Simulation summary

LDA run on bismuth oxyselenide(101) surface in I4/mmm, slab thickness = 3.7 Å finished: computed smallest direct gap = 1.746 eV
PBEsol run on InAl2N2P(11-20) surface in P3m1, slab thickness = 6.9 Å finished: computed smallest direct gap = 0.516 eV
PBE run on Sr2PdO3(001) surface in Immm, slab thickness = 6.4 Å finished: computed smallest direct gap = 0.409 eV
HSE06@PBE run on indium monosulfide in P63/mmc, freestanding sheet, thickness 1 layer finished: computed smallest direct gap = 2.736 eV [measured: bulk InS (orthorhombic, Pnnm): smallest direct gap 2.58 eV (single crystal, 10 K, optical absorption)]
PBEsol run on SnO2, (010) film, about 12 Å thick finished: computed smallest direct gap = 0.982 eV
HSE06 run on ZnHgSSe in P3m1 finished: computed smallest direct gap = 1.150 eV
PBE run on BaSeS in Cc, (010) surface, 9.9 Å film finished: computed smallest direct gap = 1.261 eV
rev-vdW-DF2 run on W2MoS6 in Cm, freestanding sheet, 2-layer finished: computed smallest direct gap = 1.633 eV
HSE06@PBE run on t-hafnium oxide finished: computed smallest direct gap = 6.630 eV [measured: HfO2 (monoclinic, P21/c): smallest direct gap 5.61 eV (powder, 300 K, diffuse reflectance)]
HSE06@PBE run on Mg2SnS3(10-10) surface in P-3m1, slab thickness = 13.1 Å finished: computed smallest direct gap = 1.658 eV
PBEsol run on Ge2N2O(010) surface in Cmc21, slab thickness = 8.7 Å finished: computed smallest direct gap = 1.790 eV
GLLB-SC run on alpha-cristobalite silica(001) surface in P43212, slab thickness = 5.3 Å finished: computed smallest direct gap = 7.157 eV [measured: bulk SiO2 (P42/mnm): optical gap 8.75 eV (single crystal, 290 K, optical absorption threshold)]
r2SCAN run on palladium thiophosphate in P-3m1, freestanding sheet, thickness 1 layer finished: computed smallest direct gap = 2.085 eV
HSE06@PBE run on BaCa2S3(11-20) surface in P-3m1, slab thickness = 4.1 Å finished: computed smallest direct gap = 3.735 eV
PBE run on InGaSTe in Pmn21 finished: computed smallest direct gap = 1.055 eV
RPBE+D3 run on periclase (magnesium oxide), (110) face, slab thickness = 7.4 Å finished: computed smallest direct gap = 1.959 eV [measured: bulk MgO (rocksalt, Fm-3m): band gap 7.77 eV (300 K)]
HSE06@PBE run on CsNiCl3-type cesium cadmium bromide finished: computed smallest direct gap = 4.006 eV [measured: optical gap 4.1 eV (experimental value quoted from earlier work)]
HSE06@PBE run on Al2PAs(11-20) surface in R3m, slab thickness = 7.9 Å finished: computed smallest direct gap = 2.334 eV
HSE06@PBE run on Na2PdAs2 in Cmcm (remark: doubtful: the step to a band edge, which was taken from another method's bands, may not hold here) finished: computed smallest direct gap = 1.155 eV
PBE run on rock-salt lead selenide(110) surface, slab thickness = 8.7 Å finished: computed smallest direct gap = 1.219 eV [measured: bulk PbSe (rocksalt, Fm-3m): smallest direct gap 0.29 eV (300 K, direct)]
HSEsol run on hafnium titanate(100) surface in C2, slab thickness = 4.9 Å finished: computed smallest direct gap = 5.560 eV
PBE+D3(BJ) run on Ga2TeSe in R3m finished: computed smallest direct gap = 0.358 eV [measured: GaTe0.5Se0.5 (alloy, monoclinic, C2/m): band gap 1.8 eV (nanostructure, photoluminescence)]
HSE06@PBE run on α-gallium oxide in R-3c finished: computed smallest direct gap = 4.636 eV [measured: smallest direct gap 5.3 eV (α (corundum))]
LDA run on SiGeN2O in P21, (100) surface, 19.1 Å film finished: computed smallest direct gap = 3.286 eV
PBE0@PBE run on β-TaNO in P21/c, (001) surface, 10.3 Å film finished: computed smallest direct gap = 3.828 eV [measured: bulk TaNO (P21/c): smallest direct gap 2.67 eV (powder, optical)]
PBE+D3(BJ) run on alpha-cadmium sulfate finished: computed smallest direct gap = 3.174 eV
HSE06@PBE run on monoclinic bismuth oxide(010) surface, slab thickness = 12.1 Å finished: computed smallest direct gap = 3.435 eV [measured: bulk Bi2O3 (β, tetragonal, P-421c): band gap 2.58 eV]
PBE0@PBE run on In2GaAlAs3P in Cm, (010) surface, 8.2 Å film finished: computed smallest direct gap = 2.614 eV
MS2 run on layered hexagonal AlN in P63/mmc, (10-10) surface, 14.3 Å film finished: computed smallest direct gap = 2.135 eV [measured: AlN (F-43m): smallest direct gap 5.93 eV (film, spectroscopic ellipsometry)]
HSE06 run on InGa3AlP5(11-20) surface in R3m, slab thickness = 7.8 Å finished: computed smallest direct gap = 2.382 eV
HSE06 run on MgCdZn2O4 in P3m1 finished: computed smallest direct gap = 2.001 eV
r2SCAN run on SnSi5(010) surface in Imm2, 11.9 Å thick hydrogen-passivated film finished: computed smallest direct gap = 0.819 eV